Crystal & Symmetry & System & Functional & Remark & Result & experimental value \\
\hline
LaNi2Ge2 & I4/mmm & - & DFT (PBE) & - & density of electronic states g(E) within roughly 0.2 eV on either side of the Fermi level 0.787 states/eV per atom & - \\
B$_{6}$C$_{3}$SeS$_{2}$ & - & two-dimensional (2D) nanosheet & DFT (PBEsol) & doubtful & electron affinity (EA) 3.7 eV & - \\
Al5P4As & R3m & (11-20) surface, 7.8 Å film & DFT (LDA) & - & electron affinity (EA) 4.5 eV & - \\
anatase-type tin dioxide & I4$_{1}$/amd & (001) slab, 15.6 Å thick & rigid-ion Morse (force field) & - & E$_{surf}$ 1.5 J m⁻² & - \\
NaBa$_{2}$O$_{6}$Cl & Fm$\bar{3}$m & - & PBE+D3(BJ) & - & formation enthalpy -1.6 eV per atom & - \\
ordered In$_{0.5}$Al$_{0.5}$P$_{0.5}$Sb$_{0.5}$ & R3m & (11$\bar{2}$0) slab, 8.4 Å thick & PET-OMAD-S (machine-learned potential) & - & E$_{surf}$ 0.4 J m⁻² & - \\
Hf2ZrS4Se2 & C2/m & neutral Se vacancy, 27-atom cell, from the pure elements & PET-OMat-S+D3(BJ) (machine-learned potential) & - & formation energy E$_{f}$ 3.0 eV & - \\
orthorhombic tridymite (silica) & C222$_{1}$ & - & hybrid DFT (HSE06) & - & theoretical minimum direct energy gap 7.312 eV & SiO2 (P42/mnm): optical gap 8.75 eV (single crystal, 290 K, optical absorption threshold) \\
FeNiB$_{2}$ & Pmn2$_{1}$ & (010) slab, 10.2 Å thick & MACE-MPA-0 (machine-learned potential) & - & E$_{surf}$ 2.3 J m⁻² & - \\
MoMn & Cmmm & (010) slab, 10.6 Å thick & DFT (PBEsol) & doubtful & E$_{surf}$ 2.9 J m⁻² & - \\
ReMoS$_{2}$Se$_{2}$ & C2/m & - & optB86b-vdW & doubtful: it includes the strain energy of another functional's geometry & formation enthalpy -0.6 eV per atom & - \\
TaWS$_{2}$Se$_{2}$ & P3m1 & Br at the S position (Br$_\text{S}$) (next to 3 Ta), 1-in-8 replacement & PBE+D3(BJ) & - & density of electronic states g(E) within roughly 0.4 eV on either side of the Fermi level 0.255 states/eV per atom & - \\
MgMnGe & - & thin (001)-oriented layer, ~13 Å thick & DFT (r2SCAN) & - & maximum atom-resolved spin moment 2.783 Bohr magnetons & - \\
rock-salt magnesium selenide & Fm$\bar{3}$m & (110) slab, 9.7 Å thick & DFT (PBE) & - & theoretical minimum direct energy gap 0.746 eV & bulk MgSe (zinc blende, F-43m): band gap 4.05 eV (300 K) \\
rutile GeO2 & P42/mnm & (001) surface, 7.3 Å film & MS2 & - & theoretical bandgap energy 0.7 eV & bulk GeO2 (rutile, P42/mnm): band gap 4.68 eV (10 K, optical absorption) \\
Mo & Im-3m & - & DFT (r2SCAN) & - & density of electronic states g(E) within roughly 0.4 eV on either side of the Fermi level 0.587 states/eV per atom; Drude ħω_p (rms average over x, y and z) 8.586 eV; orientation-averaged ρλ product 6.300 10⁻¹⁶ Ω m² & plasma energy 7.46 eV (Drude fit by eye to infrared optical constants); Mo (Im-3m): product of resistivity and mean free path 6.2 10⁻¹⁶ Ω m² (film, 295 K, by Fuchs' model, Fuchs-Sondheimer fit of resistivity against thickness) \\
hexagonal close-packed lithium & - & (0001) slab, 10.2 Å thick & RPBE & - & work function 2.7 eV & Li (phase not stated): work function 2.9 eV (polycrystal, not well substantiated, field emission) \\
ordered ThSi$_{0.5}$Ge$_{0.5}$O$_{4}$ & I$\bar{4}$m2 & - & DFT (PBEsol) & - & average ε$_{∞}$ 3.906; directionally averaged long-wavelength refractive index 1.976; n$_{e}$ − n$_{o}$ 0.069 & - \\
Sn$_{3}$ZnO$_{4}$ & Pmm2 & - & PBE+D3(BJ) & - & unit-cell parameter a 3.816 Å; unit-cell parameter b 7.774 Å; unit-cell parameter c 4.684 Å; theoretical density 5.801 g/cm^3; average nearest-neighbor distance 2.124 Å; mean layer spacing 4.684 Å & - \\
CuPt-ordered In$_{0.5}$Ga$_{0.5}$Sb & - & (11$\bar{2}$0) slab, 4.5 Å thick & DFT (PBEsol) & - & average nearest-neighbor distance 2.659 Å; slab thickness between the outermost nuclei 3.042 Å; smallest interatomic separation 2.607 Å & - \\
CdZn$_{2}$Te$_{2}$Se & P3m1 & - & Stillinger-Weber (force field) & - & shear modulus (VRH average) 23.55 GPa; VRH-averaged elastic modulus E 61.87 GPa; single-crystal elastic constant C11 83.76 GPa; single-crystal elastic constant C12 38.96 GPa; single-crystal elastic constant C13 38.54 GPa; single-crystal elastic constant C33 100.4 GPa & - \\
Ge3Si & R-3m & neutral Ge interstitial, 32-atom cell, Si-rich & DFT (r2SCAN) & doubtful: it includes the strain energy of another functional's geometry & formation energy E$_{f}$ 3.5 eV & - \\
MoWTe4 & - & sheet & DFT (LDA) & doubtful: the cell and its end members may not have kept one structure & ΔE$_{mix}$ vs. isostructural 2D MoTe$_{2}$ and 2D WTe$_{2}$ -1.093 meV/atom & - \\
WS2 & - & sheet & DFT (r2SCAN) & - & work function 5.9 eV & - \\
titanium dioxide(B) & - & (001) slab, 18.8 Å thick & Buckingham (force field) & - & E$_{surf}$ 1.0 J m⁻² & TiO2 (rutile, P42/mnm): mean surface energy 2.2 J/m² (calorimetry) \\
palladium(II) selenide (PdSe) & P6$_{3}$/mmc & (11$\bar{2}$0) slab, 3.8 Å thick & DFT (LDA) & - & density of electronic states g(E) within roughly 0.4 eV on either side of the Fermi level 0.951 states/eV per atom & - \\
ordered GaAs$_{0.75}$Sb$_{0.25}$ & R3m & Si at the Ga position (Si$_\text{Ga}$) (site 1 of 4), 25% Si substitution & PW91 & - & theoretical energy separation between the highest filled and lowest empty states 0.000 eV & - \\
gallium(II) sulfide (GaS) & - & As at the S position (As$_\text{S}$) in a sheet, in-plane strain ε$_{xx}$ = ε$_{yy}$ = +1.2%, 25% As & HSE03 & doubtful & net spin magnetization integrated over the cell 0.500 Bohr magnetons; maximum atom-resolved spin moment 0.092 Bohr magnetons & - \\
ordered Cd$_{0.5}$Zn$_{0.5}$S$_{0.5}$Se$_{0.5}$ & P3m1 & Al at the Cd position (Al$_\text{Cd}$) (next to 1 S and 3 Se), 1-in-8 replacement & DFT (LDA) & doubtful: it includes the strain energy of another functional's geometry & substitution energy -0.1 eV & - \\
CsKAg$_{2}$TiTe$_{4}$ & Pma2 & - & DFT (r2SCAN) & - & average distance d$_{avg}$ from K to the 18 nearest atoms 4.216 Å & - \\
ordered GaTe$_{0.25}$Se$_{0.75}$ & P3m1 & neutral vacant Se site (Vac$_\text{Se}$) (site 3 of 3), 32-site supercell, all Δμ = 0 relative to the elemental phases & r2SCAN+rVV10 & doubtful: it includes the strain energy of another functional's geometry & formation energy E$_{f}$ 3.5 eV & - \\
SiGe & Pmc21 & neutral Ge-on-Si antisite (next to 3 Ge and 1 Si), 24-atom cell, Ge-rich & MS2 & doubtful: it includes the strain energy of another functional's geometry & formation energy E$_{f}$ 0.0 eV & - \\